formula  space group  system  functional  remark  result  lab value
GaAl₂BN₄  Pmm2  -  DFT (PBEsol)  -  lowest Γ-point phonon frequency excluding acoustic modes (imaginary reported as negative) 171.3 cm⁻¹; relative permittivity εr (electronic contribution, averaged over directions) 5.027; long-wavelength refractive index n∞ averaged over polarisation directions 2.242  -
niobium(IV) telluride (NbTe₂)  -  sheet  DFT (PBEsol)  -  WF 4.71 eV  -
L12 AuAg3  Pm-3m  -  DFT (PBEsol)  -  average volume per atom 16.7 Å³/atom  -
Y₂Sc₂InN₅  I4/mmm  (001)-plane biaxial strain: +0.5%  SevenNet-l3i5 (machine-learned potential)  -  average volume per atom 13.4 Å³/atom  -
CuMnSb  I4̄m2  -  DFT (PBE)  -  average volume per atom 18.8 Å³/atom  -
HfMn₆Sn₆  P6/mmm  (0001)-plane biaxial strain: +1.5%  PET-OMat-S (machine-learned potential)  -  average volume per atom 18.0 Å³/atom  -
nickel difluoride (NiF₂)  -  sheet  DFT (PBE)  doubtful  CBM depth below vacuum 5.64 eV  -
HfTaC2  R-3m  +1.6% uniaxial strain along [1-100]  DFT (PBEsol)  -  electronic DOS in a window of about ±0.2 eV centered on the Fermi energy 0.278 states/eV per atom; Fermi-surface average of vF 7.394 10⁵ m/s  -
Ga2AlAs2Sb  P3m1  -  WC  doubtful: it includes the strain energy of another functional's geometry  enthalpy of formation -0.25 eV atom⁻¹  -
ScGe₂TaO₆  Fm3̄m  -  DFT-LDA  -  average volume per atom 12.4 Å³/atom  -
double perovskite Sr₂CoReO₆  -  -  DFT (PBE)  not the ground state  a-axis lattice constant 5.582 Å; c-axis lattice parameter 8.019 Å; density 6.864 g/cc; average nearest-neighbor distance 2.076 Å  a = 5.563, c = 7.952 Å (diffraction)
tin(IV) sulfide (SnS₂)  -  sheet  DFT (PBEsol)  -  computed bandgap 1.54 eV  -
platinum(IV) selenide (PtSe₂)  -  sheet, uniaxial ΔL/L0 = +1% along the in-plane direction orthogonal to a shortest lattice vector  HSE06@PBE  -  computed bandgap 1.86 eV  -
LaYSc₂O₆  Cm  (001)-plane biaxial strain: -1%  DFT-LDA  -  a-axis lattice constant 13.06 Å; lattice constant b 3.388 Å; c-axis lattice parameter 6.399 Å; density 5.468 g/cc; average nearest-neighbor distance 2.089 Å; minimum distance from Sc to its nearest neighbors 1.985 Å  -
PbSnSSe  Amm2  uniaxial strain ε = -1% along [100]  rev-vdW-DF2  -  average volume per atom 26.4 Å³/atom  -
K₄Cd₂CS₂  P4/mmm  pressure: 0.5 GPa  DFT (PBE)  -  volumetric change -2.522 %  -
Hf3Ta2WN6  P-6  +3.6% uniaxial strain along [1-100]  DFT (PBE)  -  average volume per atom 12.1 Å³/atom  -
GaAlO₃  Cm  (001)-plane biaxial strain: +1.5%  DFT (PBEsol)  doubtful  harmonic mean of the directional hole effective masses 4.870 mₑ  -
DyZnPO  R3̄m  -  r2SCAN meta-GGA  -  total magnetic moment per atom 1.23 μB per atom  -
Sc₂GaAlN₄  R3m  pressure: 6 GPa  DFT (PBE)  without LO-TO splitting  maximum zone-center phonon frequency (no LO-TO splitting) 709 cm⁻¹  -
CaIn2Sn  P4/mmm  on the lattice of CaSnPb2  DFT (PBEsol)  doubtful  Fermi-surface average of vF 6.869 10⁵ m/s  -
α-CdSO4  Pmn21  -4.5% uniaxial strain along [001], other dimensions held  PBE0@PBE  -  computed bandgap 5.84 eV  -
MgCdCrO₄  Imma  -  PBE+U  -  maximum site-projected spin moment 2.360 μB  -
LiPdCu  Imma  fixed LiAuCu cell  DFT (PBE)  -  average nearest-neighbor distance 2.672 Å; average distance from the Pd site to its 12 nearest neighbors 2.817 Å  -
NbTi₃Si₄  Pmmm  -  DFT-LDA  -  enthalpy of formation -0.56 eV atom⁻¹  -
NiAg₃  P4/mmm  uniaxial strain ε = -1% along [110]  MACE-MPA-0 (machine-learned potential)  -  lowest Γ-point phonon frequency excluding acoustic modes (imaginary reported as negative) 76.27 cm⁻¹  -
Fe₄Co₃Pd  Im3̄m  uniaxial strain ε = -1.5% along [111]  DFT-LDA  -  a-axis lattice constant 5.631 Å; density 9.424 g/cc; average nearest-neighbor distance 2.407 Å; minimum distance from Fe to its nearest neighbors 2.407 Å; longest center-to-vertex distance in the Fe coordination polyhedron 2.449 Å; average transverse strain 0.394 %  -
Ag2Cu2Al  Immm  +1.2% biaxial strain in the (100) plane  r2SCAN meta-GGA  -  electronic DOS in a window of about ±0.2 eV centered on the Fermi energy 0.260 states/eV per atom; E(ε) − E(0) 1.929 meV atom⁻¹; average of the two in-plane principal stresses (tension taken as positive) 1.801 GPa  -
Co3Pt2Cu3  P4mm  -  PET-OMat-S (machine-learned potential)  -  elastic constant C44 98.01 GPa; Poisson's ratio (Voigt–Reuss–Hill average) 0.313; polycrystalline longitudinal sound velocity 4.644 km/s; aggregate shear-wave velocity VS 2.424 km/s; ΘD (elastic) 347.2 K  -
FeAlBO4  Pnma  -  r2SCAN meta-GGA  -  maximum site-projected spin moment 3.650 μB  -
Pb₂CaWO₆  Fm3̄m  -  DFT (PBEsol)  doubtful  average electron effective mass 0.29 mₑ  -
anhydrous lithium hydroxide (LiOH)  P4/nmm  -  rev-vdW-DF2  doubtful: two programs disagree under rev-vdW-DF2  average volume per atom 8.9 Å³/atom  volume = 9.08 Å³/atom (diffraction)